Simulation summary

Q: What does rev-vdW-DF2 give for monoclinic ordered TiSe0.25Te1.75 (Pm)?
A: The mean atomic volume is 26.8 Å³ per atom.

Task: estimate the EAM (force field) result for Fe3Pt (P2/m).
Answer: mean atomic volume 11.6 Å³ per atom
In experiments on Fe3Pt (Pm-3m), the volume is 14.49 Å³/atom (diffraction).